Calculated properties

Pb3Ru2O7 [I4/mmm] by GGA-PBE → calculated band gap 0.0 eV
orthorhombic In<sub>4</sub>TeSe<sub>2</sub>S [Fmm2, #42] by LDA → volume 26 Å³ per atom
monoclinic Sn<sub>3</sub>Si<sub>2</sub> [Cm, #8] by SevenNet-0 (machine-learned potential) → volume 29 Å³ per atom
layered LiNbO<sub>2</sub>, biaxially strained by -0.5% in the (0001) plane by GGA-PBE (remark: without LO-TO splitting) → highest zone-center phonon 692 cm⁻¹
hexagonal BN [P-6m2, #187] by LDA → elastic constant C33 30.39 GPa, elastic constant C44 6.26 GPa, Poisson's ratio (Hill average) 0.222; vs expt.: BN (cubic, F-43m): Poisson's ratio = 0.12 (polycrystal, 298 K)
SnSi9 [R3m] by MACE-MPA-0 (machine-learned potential) → elastic constant C44 33.67 GPa, Poisson's ratio (Hill average) 0.286, Vickers hardness (empirical estimate) 5.970 GPa, longitudinal speed of sound in a polycrystal 6.839 km/s, transverse speed of sound in a polycrystal 3.741 km/s, elastic Debye temperature 444.3 K
hexagonal Co<sub>2</sub>Ni<sub>2</sub>GeSi [P-6m2, #187] by MACE-MPA-0 (machine-learned potential) → formation energy -0.3 eV per atom
tetragonal CeO<sub>2</sub> [I4<sub>1</sub>/amd, #141] by LDA → volume 17 Å³ per atom; vs expt.: CeO2 (Fm-3m): volume = 13.19 Å³/atom (295 K, diffraction)
double perovskite Ba<sub>2</sub>NiWO<sub>6</sub> by GGA-PBEsol (remark: doubtful) → calculated band gap 0.8 eV; vs expt.: band gap = 3.2 eV (powder, UV-visible diffuse reflectance)
rhombohedral Y<sub>2</sub>Sc<sub>2</sub>InN<sub>5</sub> [R3m, #160], -2.25% uniaxial deformation along [0001], cell otherwise fixed by GGA-PBEsol → calculated band gap 0.5 eV
trigonal TiS<sub>2</sub> [P-3m1, #164], biaxially strained by +1% in the (0001) plane by LDA → mean Fermi velocity 3.327 10⁵ m/s, energy relative to the unstrained cell 1.961 meV/atom, mean in-plane stress, positive in tension 1.780 GPa
HfNb2N3 [P2/m] by PET-OMat-S (machine-learned potential) (remark: without LO-TO splitting) → highest zone-center phonon 533 cm⁻¹